Simulation summary

Task: estimate the r2SCAN result for CuCa15S16 (I4/mmm).
Answer: mass per unit volume 2.69 g/cc, energy above the convex hull of competing phases 54 meV/atom and cohesive energy E_c 4.85 eV atom⁻¹

Task: estimate the r2SCAN+rVV10 result for D022 Ni3Ta (I4/mmm).
Answer: atomic volume 11.9 Å³ per atom
Experiment gives it a volume of 12.26 Å³/atom (diffraction).

Task: estimate the r2SCAN result for Zn16SeS15 (I-43m).
Answer: modulus of rigidity (G) 35 GPa and Young's modulus (Y) 92 GPa

Task: estimate the r2SCAN+rVV10 result for the (110) surface of La2SbTe (P4/mmm).
Answer: specific surface energy 0.65 J m-2

Q: What does r2SCAN+rVV10 give for CuBa2O2Cl (R-3m)?
A: The mass per unit volume is 4.56 g/cc, the energy above the convex hull of competing phases is -11 meV/atom and the cohesive energy E_c is 4.98 eV atom⁻¹.

Q: What does r2SCAN+rVV10 give for AlBaSiH (P3m1)?
A: The atomic volume is 21.0 Å³ per atom.

Q: What does the study of a defect (r2SCAN, against HSE06's band edges, with one trapped carrier's self-interaction removed) give for selenium-site phosphorus in ordered Cd0.25Zn0.75Se (P-43m)?
A: The defect formation energy for a midgap Fermi level, minimized over the allowed atomic chemical potentials is 0.63 eV.

Task: estimate the r2SCAN result for a (110)-oriented surface of Mg2LaGe2 (P4/mmm).
Answer: workfunction 3.71 eV

Task: estimate the r2SCAN result for a (10-14)-oriented surface of CuSr2O2Br (R-3m).
Answer: specific surface energy 0.52 J m-2

Q: What does r2SCAN give for Mg26CuO27 (I4/mmm) (remark: the magnetic order is undecided)?
A: The largest atomic magnetic moment is 0.68 μB and the μ_0M is 0.02 T.

Task: estimate the HSE06 result for Na7Lu8AgS16 (R-3m) (no spin).
Answer: ΔH_f -1.94 eV atom⁻¹

Task: estimate the r2SCAN result for AgMg26O27 (I4/mmm) (remark: the magnetic order is undecided).
Answer: total magnetic moment per atom 0.02 μ_B/atom

Task: estimate the DD-RSH-CAM result for β-V2O5.
Answer: theoretical energy band gap 3.80 eV
As measured, V2O5 (Pmmn) has a band gap of 2.35 eV.

Q: What does r2SCAN give for a (110)-oriented surface of Mg2LaSi2 (P4/mmm)?
A: The specific surface energy is 1.08 J m-2.

Task: estimate the r2SCAN result for a (110)-oriented surface of Au4Sc (I4/m).
Answer: specific surface energy 1.30 J m-2

Q: What does r2SCAN+rVV10 give for D022-Al3Sc (I4/mmm)?
A: The ΔH_f is -0.38 eV atom⁻¹.
Experiment gives Al3Sc (L12 ordered cubic, Pm-3m) a formation enthalpy of -174 kJ/mol (300 K).